Crystal & Symmetry & Case & Functional & Remark & Result & measured \\
\hline
SnGe & P6$_3$mc & ε_[0001] = +1.2%, uniaxial & r²SCAN & - & V/N 29.0 A^3/atom & - \\
SnP & P63/mmc & started as NiAs type & LDA & - & mean magnitude of the group velocity on the Fermi surface 10.41 10⁵ m/s & - \\
GaAlPAs & R3m & biaxially strained by -1% in the (11$\bar{2}$0) plane & PBEsol & doubtful & total (electronic + ionic) dielectric constant 12.4 & - \\
fcc tin & - & - & LDA & - & V/N 25.8 A^3/atom & Sn (I41/amd): volume 27.06 Å³/atom (298 K, diffraction) \\